wurtzite CdTe (P63mc): calculated and measured properties

### Lattice constant a
| source | value | notes |
|---|---|---|
| DFT-PBE | 4.675 Å | calculated |
| PBE+D3(BJ) | 4.601 Å | calculated |
| DFT-r2SCAN | 4.632 Å | calculated |
| DFT-HSE06 | 4.637 Å | calculated |
| DFT-PBEsol | 4.585 Å | calculated |
| DFT (LDA) | 4.534 Å | calculated |
| lab | 4.57 Å | - |
| lab | 4.58 Å | wurtzite |
| lab | 4.6 Å | wurtzite |
| lab | 4.572 Å | wurtzite |

### Density
| source | value | notes |
|---|---|---|
| HSE06+D3 | 5.95 g/cm³ | calculated |
| DFT-PBE | 5.493 g/cm³ | calculated |
| PBE+D3(BJ) | 5.752 g/cm³ | calculated |
| DFT-HSE06 | 5.634 g/cm³ | calculated |
| DFT-PBEsol | 5.821 g/cm³ | calculated |
| DFT-r2SCAN | 5.647 g/cm³ | calculated |
| r2SCAN+rVV10 | 5.75 g/cm³ | calculated |
| HSEsol | 5.86 g/cm³ | calculated |
| DFT (LDA) | 6.014 g/cm³ | calculated |
| lab | 5.9 g/cm³ | wurtzite, 300 K |

### Lattice constant c
| source | value | notes |
|---|---|---|
| DFT-PBE | 7.665 Å | calculated |
| DFT-PBEsol | 7.52 Å | calculated |
| PBE+D3(BJ) | 7.558 Å | calculated |
| DFT-HSE06 | 7.597 Å | calculated |
| DFT-r2SCAN | 7.597 Å | calculated |
| DFT (LDA) | 7.444 Å | calculated |
| lab | 7.47 Å | wurtzite, 298 K |
| lab | 7.5 Å | wurtzite |